Calculated properties

| Crystal | Space group | Functional | Remark | Result | observed |
|---|---|---|---|---|---|
| tetrahedral lithium iron(III) oxide | - | r2SCAN+U | - | highest phonon frequency 729 cm-1; highest longitudinal phonon frequency at gamma 728 cm-1; mean phonon frequency 386 cm-1; Debye temperature of the mean phonon frequency 741 K; widest phonon gap 65 cm-1; zero point energy 71.9 meV/atom | LiFeO2 (alloy, Fm-3m): Debye temperature = 592 K (calorimetric, T³ term of low-temperature heat capacity) |
| Sr3Ir4Sn4 | I-43m | DFT (r2SCAN) | - | highest phonon frequency 236 cm-1; mean phonon frequency 122 cm-1; Debye temperature of the mean phonon frequency 234 K; widest phonon gap 53 cm-1; zero point energy 22.7 meV/atom; isochoric specific heat at 298 K 0.176 J/(g K) | - |
| Cs2VO(P2O7) | Pnma | r2SCAN+U | - | highest phonon frequency 1257 cm-1; highest longitudinal phonon frequency at gamma 1256 cm-1; mean phonon frequency 434 cm-1; Debye temperature of the mean phonon frequency 833 K; widest phonon gap 142 cm-1; zero point energy 80.7 meV/atom | - |
| Na2DyMoO4(PO4) | Ibca | DFT (r2SCAN) | - | highest phonon frequency 1153 cm-1 | - |
| TlSmW2O8 | C2/c | DFT (r2SCAN) | - | highest phonon frequency 937 cm-1; highest longitudinal phonon frequency at gamma 934 cm-1; mean phonon frequency 353 cm-1; Debye temperature of the mean phonon frequency 678 K; widest phonon gap 74 cm-1; zero point energy 65.7 meV/atom | - |
| Na4OsH6 | R-3c | DFT (r2SCAN) | - | highest phonon frequency 1820 cm-1; mean phonon frequency 624 cm-1; Debye temperature of the mean phonon frequency 1197 K; widest phonon gap 598 cm-1; zero point energy 116.0 meV/atom; isochoric specific heat at 298 K 0.560 J/(g K) | - |
| Hf6ON | R-3 | DFT (r2SCAN) | - | highest phonon frequency 548 cm-1; mean phonon frequency 212 cm-1; Debye temperature of the mean phonon frequency 407 K; widest phonon gap 200 cm-1; zero point energy 39.5 meV/atom; isochoric specific heat at 298 K 0.162 J/(g K) | - |
| VO3 | C2/m | r2SCAN+rVV10 | may be too low, without LO-TO splitting | highest phonon frequency 1605 cm-1 | - |
| BiRhS | P213 | DFT (r2SCAN) | - | highest phonon frequency 313 cm-1; mean phonon frequency 186 cm-1; Debye temperature of the mean phonon frequency 357 K; widest phonon gap 58 cm-1; zero point energy 34.6 meV/atom; isochoric specific heat at 298 K 0.201 J/(g K) | - |
| SbAs2P | Pm | r2SCAN+rVV10 | may be too low, without LO-TO splitting | highest phonon frequency 330 cm-1 | - |
| Zn(C2NF3)2(AsF6)2 | P2_1/c | r2SCAN+rVV10 | - | highest phonon frequency 2413 cm-1; mean phonon frequency 449 cm-1; Debye temperature of the mean phonon frequency 861 K; widest phonon gap 1170 cm-1; zero point energy 83.4 meV/atom; isochoric specific heat at 298 K 0.751 J/(g K) | - |
| Rb2BeF4 (rubidium tetrafluoroberyllate) | Pnma | DFT (r2SCAN) | - | highest phonon frequency 884 cm-1; highest longitudinal phonon frequency at gamma 884 cm-1; mean phonon frequency 280 cm-1; Debye temperature of the mean phonon frequency 537 K; widest phonon gap 243 cm-1; zero point energy 52.0 meV/atom | - |